First-principles data

Compound & Space group & System & Functional & Result & experiment \\
\hline
thallium(III) chloride & C2/m, no. 12 & - & DFT (r2SCAN) & electronic permittivity by r2SCAN 3.74 & - \\
CsHfF$_5$ & C2/m, no. 12 & - & DFT (r2SCAN) & density 5.28 g/cm³; energy above competing phases 77 meV/atom; cohesive energy 5.42 eV/atom & - \\
potassium triiodide & Amm2, no. 38 & - & DFT (r2SCAN) & net moment 0.00 μB per atom & - \\
lithium tetrahydroberyllate & R$\bar{3}$, no. 148 & compare: structure & DFT (PBEsol) & band gap in PBEsol 4.37 eV & - \\
iron(II) phosphite & Pmn2$_1$, no. 31 & - & r2SCAN+U & energy of formation -1.69 eV per atom & - \\
NaCuFe$_2$O$_4$ & P2$_1$, no. 4 & transition: Néel & PBE force theorem, mean field & mean-field Néel temperature by the force theorem 2294 K & - \\
KTcO(PO4) & C2/c & - & DFT (r2SCAN) & largest atomic moment 1.34 μB; magnetisation 0.00 T; lead of parallel spins over the best other order -304 meV per magnetic atom & - \\
tellurium trioxide & R$\bar{3}$, no. 148 & no spin & r2SCAN+U & volume 14.6 Å³ per atom & TeO3 (R-3c): volume 11.27 Å³/atom (diffraction) \\
lithium magnesium nitride & Pnma, no. 62 & - & hybrid DFT (HSE06) & calculated least direct gap 3.49 eV; density 2.44 g/cm³; energy above competing phases -67 meV/atom & LiMgN (alloy, Fm-3m): band gap 3.3 eV; LiMgN (antifluorite type): density 2.41 g/cm³ \\
KBC$_5$ & I$\bar{4}$m2, no. 119 & - & DFT (r2SCAN) & energy of formation 0.66 eV per atom & - \\
LiOH & Cc & - & r2SCAN+rVV10 & net moment 0.00 μB per atom & - \\
MnAl2Te4 & P-42m & - & hybrid DFT (HSE06) & narrowing of the HSE06 gap on aligning the spins 0.31 eV; HSE06 gap with parallel spins 1.56 eV & - \\
chalcopyrite silver indium telluride & - & - & DFT (r2SCAN) & density 5.82 g/cm³; energy above competing phases -37 meV/atom; cohesive energy 2.83 eV/atom & density 6.12 g/cm³ (chalcopyrite, X-ray), cohesive energy 2.68 eV per atom (mass spectrometry) \\
Li$_5$Au$_2$Ge$_2$ & P$\bar{3}$m1, no. 164 & - & DFT (r2SCAN) & net moment 0.00 μB per atom & - \\
LiB$_2$H$_6$ & P2, no. 3 & - & DFT (PBE) & volume 9.5 Å³ per atom & - \\
LiHS & C2 & - & DFT (r2SCAN) & volume 15.9 Å³ per atom & LiHS (Ama2): volume 15.90 Å³/atom (diffraction) \\
RuGa$_2$ & Fddd, no. 70 & - & DFT (r2SCAN) & energy of formation -0.44 eV per atom & formation enthalpy -123 kJ/mol, or -0.425 eV per atom (give or take 0.017, by direct synthesis calorimetry) \\
iron tellurate & P4$_2$/mnm, no. 136 & - & r2SCAN+U+rVV10 & energy of formation -1.52 eV per atom & - \\
KPt$_2$Be$_2$ & I4/mmm, no. 139 & - & DFT (r2SCAN) & energy of formation -0.43 eV per atom & - \\
UNi2Ga & P63/mmc & - & DFT (r2SCAN) & volume 16.0 Å³ per atom & - \\
beta-Ni3Sb & Fm-3m & - & DFT (r2SCAN) & density 9.81 g/cm³; energy above competing phases 68 meV/atom; cohesive energy 4.19 eV/atom; states at Fermi level 0.61 per eV per atom & - \\
LaRhZn$_2$ & Cmcm, no. 63 & - & DFT (r2SCAN) & bulk modulus 76 GPa & - \\
CsNaFe$_2$O$_4$ & R$\bar{3}$, no. 148 & - & r2SCAN+U & energy of formation -1.69 eV per atom & - \\
ThIrBr & P4/nmm, no. 129 & - & r2SCAN+rVV10 & energy of formation -1.27 eV per atom & - \\